Simulation summary

compound; space group; case; theory; calculated E_gap [eV]; experiment
CdAs2; I4122; -3% biaxial strain in the (001) plane, other dimensions held; PBE0; 1.5; unstrained CdAs2 (tetragonal, I4122): band gap = 1.0 eV
Pb2CsF5; I4/mmm, no. 139; uniaxial [100] strain of -1.6%; r²SCAN+rVV10+SOC; 3.6; -
CdRb2F4; I4/mmm, no. 139; -0.8% biaxial strain parallel to (001); HSE06; 5.8; -
MgCaS2; R-3m, no. 166; -; DD-r²SCANH; 4.3; -
K2Rb2SeS; Pmn21, no. 31; -1% biaxial strain parallel to (010); HSE06; 3.1; -
TiHfCN; P-6m2, no. 187; -; HSE06; 0.0; -
Ag2LiCsBr4; I222, no. 23; -; HSE06; 3.4; -
Ag3AsO4; P-43n, no. 218; -; HSE06; 1.2; band gap = 1.6 eV (powder)